First-principles data

RaEuBr4 in C2/c by r²SCAN+rVV10 → mean atomic volume 35.3 Å³/atom
Ni15SnSb4 in P4/mmm by DFT-r2SCAN → mean atomic volume 12.6 Å³/atom
UPTe in I4/mmm by DFT-r2SCAN → mean atomic volume 24.4 Å³/atom; vs experiment: volume = 23.85 Å³/atom (diffraction)
Cs2VOF5 in I4mm by DFT-r2SCAN → mean atomic volume 20.2 Å³/atom
BaYAuSi3 in Fmmm by DFT-r2SCAN → mean atomic volume 23.0 Å³/atom
Ni6ZnIn in P4/mmm by DFT-r2SCAN → mean atomic volume 11.8 Å³/atom
La4FeGa3O12 in P-1 by r²SCAN+U → mean atomic volume 11.9 Å³/atom
MnPt5 in P-62m by DFT-r2SCAN → mean atomic volume 15.2 Å³/atom
AgSc5Se8 in F-43m by r²SCAN+rVV10 → mean atomic volume 25.0 Å³/atom
Tl2HfBr4F2 in C2/m by r²SCAN+rVV10 → mean atomic volume 26.5 Å³/atom
PdSe2S4Cl2 in P-1 by r²SCAN+rVV10 → mean atomic volume 24.2 Å³/atom
BaFePuO6 in P-31c by r²SCAN+U → mean atomic volume 16.0 Å³/atom
Y8Zr in I4/mmm by DFT-r2SCAN → mean atomic volume 32.1 Å³/atom
K3LiPu2S6 in C2/m by r²SCAN+rVV10 → mean atomic volume 25.3 Å³/atom
Fe2Rh5Ge in Pbam by DFT-r2SCAN → mean atomic volume 13.6 Å³/atom
ZnH2SBr2 in Cmc21 by r²SCAN+rVV10 → mean atomic volume 22.4 Å³/atom
Ni2GaAl3 in P-4m2 by DFT-r2SCAN → mean atomic volume 14.9 Å³/atom
Co3In4 in R-3m by DFT-r2SCAN → mean atomic volume 17.1 Å³/atom
Rb3Sc2Br9 in P6_3/mmc by r²SCAN+rVV10 → mean atomic volume 32.5 Å³/atom
Ta2IrPd in P4/mmm by DFT-r2SCAN → mean atomic volume 16.0 Å³/atom
PdCu3Au4 in P4/mmm by DFT-r2SCAN → mean atomic volume 14.9 Å³/atom
LaNiZn2Ga in Imm2 by DFT-r2SCAN → mean atomic volume 18.4 Å³/atom
LaScZn2Ga2 in P-3m1 by DFT-r2SCAN → mean atomic volume 20.2 Å³/atom
Cs2SnTeSe2 in C2/m by r²SCAN+rVV10 → mean atomic volume 42.6 Å³/atom
YAu3Ga3 in P21/m by DFT-r2SCAN → mean atomic volume 18.9 Å³/atom
ScCoSn in P-62m by DFT-r2SCAN → mean atomic volume 17.5 Å³/atom
CaNi5Ga7 in Imm2 by DFT-r2SCAN → mean atomic volume 13.9 Å³/atom
Ti4VGa5 in P4/mmm by DFT-r2SCAN → mean atomic volume 15.2 Å³/atom
La2CuRhO6 in P21/c by DFT-r2SCAN → mean atomic volume 12.2 Å³/atom
NiIrTe4 in P2/m by r²SCAN+rVV10 → mean atomic volume 23.7 Å³/atom
MnCoAlSi in Pmmm by DFT-r2SCAN → mean atomic volume 11.1 Å³/atom
K6Tl2Sb3 in C2/c by r²SCAN+rVV10 → mean atomic volume 36.5 Å³/atom; vs experiment: volume = 36.89 Å³/atom (diffraction)